Computed values

PBE force theorem, Monte Carlo predicts that Mn2Ni6H (Fm-3m, cubic) (transition: Curie) has a Curie temperature by the force theorem of 915 K.

PBE force theorem, Monte Carlo predicts that Fe8C (I4/mmm, tetragonal) (transition: Curie) has a Curie temperature by the force theorem of 1360 K.

PBE force theorem, Monte Carlo gives MnRhGe (Ima2, orthorhombic) (transition: Curie) a Curie temperature by the force theorem of 567 K. In experiments on MnRhGe (C22 type, P-62m), the Curie temperature is 622 K (magnetometry).

PBE force theorem, Monte Carlo gives full-Heusler Cu2MnIn (transition: Curie) a Curie temperature by the force theorem of 540 K. When Cu2MnIn (Fm-3m) is measured, the Curie temperature is 520 K.

PBE force theorem, Monte Carlo predicts that Co9H (I4/mmm, tetragonal) (transition: Curie) has a Curie temperature by the force theorem of 1226 K.

PBE force theorem, Monte Carlo predicts that Re3Fe (P63/mmc, hexagonal) (transition: Curie) has a Curie temperature by the force theorem of 301 K.

PBE force theorem, Monte Carlo predicts that LaFeNi4 (Cmmm, orthorhombic) (transition: Curie) has a Curie temperature by the force theorem of 595 K. Measurements on LaFeNi4 (P6/mmm) find a Curie temperature of 190 K (onset of magnetic order, Mossbauer and susceptibility).

PBE force theorem, Monte Carlo gives Co4NiPt (P-6, hexagonal) (transition: Curie) a Curie temperature by the force theorem of 1329 K.

PBE force theorem, Monte Carlo predicts that Co2TiSi (Fm-3m, cubic) (transition: Curie) has a Curie temperature by the force theorem of 419 K. Experimentally, Co2TiSi (Fm-3m) has a Curie temperature of 380 K (by SQUID magnetometry, on a polycrystal).